monoclinic Li5AgCl6 in No. 12 was studied in DFT (LDA), where its conduction-band effective mass equals 0.53 mₑ.
Within rev-vdW-DF2, trigonal ZrSiCSn in No. 156 is found to have a ρ of 5.773 g/cc, a mean nearest-neighbor separation of 2.335 Å, a lattice constant a of 3.226 Å, a c-axis lattice parameter of 23.94 Å and an avg. 1NN shell distance (Zr site) of 3.108 Å.
Zr3C2 in P63/mmc was studied in vdW-DF-cx, where its average DOS within approximately ±0.2 eV of the Fermi level equals 0.216 states/eV per atom.
monoclinic ordered CdS0.25Se0.75 in No. 8 ([010] axis strained uniaxially by +2%) was studied in RPBE, where its hole effective mass (harmonic mean over directions) equals 0.262 mₑ, its energy difference ΔE with respect to the unstrained lattice equals 1.505 meV per atom and its tension-positive uniaxial stress equals 0.817 GPa.
monoclinic ordered W0.25Mo0.75N in No. 12 ([010] axis strained uniaxially by -1.5%) was studied in DFT (r2SCAN), where its average DOS within approximately ±0.2 eV of the Fermi level equals 0.426 states/eV per atom, its energy difference ΔE with respect to the unstrained lattice equals 3.975 meV per atom and its tension-positive uniaxial stress equals -8.103 GPa.
Within PBE+D3(BJ), SiS2 in P6222 is found to have an average volume per atom of 26.3 A^3/atom. In the lab, SiS2 (I-42d) shows a volume of 21.34 Å³/atom (diffraction).
rhombohedral SiC in No. 160 was studied in DFT (LDA), where its calculated electronic band gap equals 1.43 eV. As measured, SiC (4H, P63mc) has a band gap of 3.25 eV (indirect).
Rh2NiAgAl12 in I4/mmm (at 2 GPa) was studied in DFT (PBEsol), where its average DOS within approximately ±0.4 eV of the Fermi level equals 0.352 states/eV per atom.